formula	symmetry	case	observed	theory	remark	result
TaSrH7	P21/m, No. 11	at 3 GPa	-	DFT-HSE06	-	calculated band gap E_g 2.37 eV
tetramanganese nitride (Mn4N)	Pm-3m, No. 221	+0.8% axial strain in the [111] direction	unstrained Mn4N (Pm-3m): volume 11.57 Å³/atom (diffraction)	DFT-HSE06	doubtful	volume 13.6 Å³ per atom
Hf3C2	P4/mbm	-	-	MS1	-	formation energy from the elements -0.30 eV/atom
LuAl3La2O9	P3m1, No. 156	-	-	HSEsol	-	calculated smallest valence-to-conduction band gap at the same k-point 4.483 eV